At the r²SCAN level, Mn-site Fe (Fe_Mn) in MnAgIn₂Te₄ (manganese silver indium telluride) in I-42m, tetragonal (1/4 substitution) shows a lattice parameter a of 6.593 Å, a c of 12.63 Å, an average of the 4 shortest interatomic distances from the doping site of 2.612 Å and a change in cell volume per atom of -1.093 %. At the r²SCAN level, Ag substituting for Pd (site 3 of 3) in Pd5Zn6 in C2/m (1 in 15) shows a lattice parameter a of 7.273 Å, a unit-cell parameter b of 12.82 Å, a c of 4.305 Å, an average of the 14 shortest interatomic distances from the doping site of 2.811 Å and a change in cell volume per atom of 0.423 %. At the r²SCAN level, Ti₂RuPt₅ intermetallic in Pbam, orthorhombic shows a lattice parameter a of 5.532 Å, a unit-cell parameter b of 11.07 Å and a c of 3.868 Å. At the rVV10 level, In-site Sr (Sr_In) in InSiTe₃ in P-31m, trigonal (1/6 substitution) shows a lattice parameter a of 7.238 Å, a c of 7.279 Å, an average of the 6 shortest interatomic distances from the doping site of 3.260 Å and a change in cell volume per atom of 2.161 %. According to r²SCAN, CaAlB₃O₇ in Cmme, orthorhombic has a lattice parameter a of 7.959 Å, a unit-cell parameter b of 11.72 Å and a c of 4.368 Å. When CaAlB3O7 (Cmme) is measured, a = 7.97, b = 11.722, c = 4.374 Å (diffraction, on the paper's own axes). According to r²SCAN, Pt-site Ga (Ga_Pt) in NbPt₂ intermetallic in Immm, orthorhombic (1/18 substitution) has a lattice parameter a of 2.812 Å, a unit-cell parameter b of 3.979 Å, a c of 8.490 Å, an average of the 12 shortest interatomic distances from the doping site of 2.824 Å and a change in cell volume per atom of 0.089 %. According to r²SCAN, Zn-site Ga (Ga_Zn) in Rb₂ZnPo₂ in Ibam, orthorhombic (1/6 substitution) has a lattice parameter a of 7.723 Å, a unit-cell parameter b of 14.99 Å, a c of 7.312 Å, an average of the 4 shortest interatomic distances from the doping site of 2.923 Å and a change in cell volume per atom of 0.952 %. According to r²SCAN, KBiSeTe in R3m, rhombohedral has a lattice parameter a of 4.421 Å and a c of 23.95 Å.